First-principles data

| compound | space group | system | functional | atomic volume [A^3/atom] | expt. |
|---|---|---|---|---|---|
| Sr₂SeF₂ | #139 | - | MS-PBEl | 22 | - |
| antiperovskite Mn4N | Pm-3m | at 12 GPa | r2SCAN | 11 | Mn4N (Pm-3m) at ambient pressure: volume = 11.57 Å³/atom (diffraction) |
| AgGa₂SbSe₂ | #119 | - | PBEsol | 26 | - |
| CuZn₃Te₄ | #215 | +2% biaxial strain in the (110) plane | LDA | 27 | - |
| Ta₃Au₂ | #139 | - | PBEsol | 17 | - |
| LiAgAl₂Se₄ | #82 | - | PBEsol | 23 | - |
| rhombohedral LAO | #167 | - | PET-MAD-S 1.6 (machine-learned potential) | 11 | volume = 10.85 Å³/atom (diffraction) |
| MgLaPd₂Al | #119 | - | optB88-vdW | 21 | - |